## PtFeBaP2 in F222, under uniaxial strain of -4.5% in the [110] direction
PBEsol results
volume: 18.4 A^3/atom

## C5FeO5 in C2/c, P = 4.5 GPa
PET-OMAD-S+D3(BJ) (machine-learned potential) results
volume: 12.1 A^3/atom
experiment: C5FeO5 (C2/c) at ambient pressure: volume 16.01 Å³/atom (diffraction)

## TlK2CsCl4 in P2/m, +1% equibiaxial strain in (010)
r2SCAN results
lowest photon energy hν with α ≥ 10 μm⁻¹: 4.889 eV
optical reflectance for 589 nm light: 7.195 %
refractive index at 589 nm: 1.733
589 nm extinction coefficient: 0.000
refractive index at 193 nm: 1.447
193 nm extinction coefficient: 0.785

## Cd3SbCl3 in Pm-3m
r2SCAN results
bulk modulus B: 51 GPa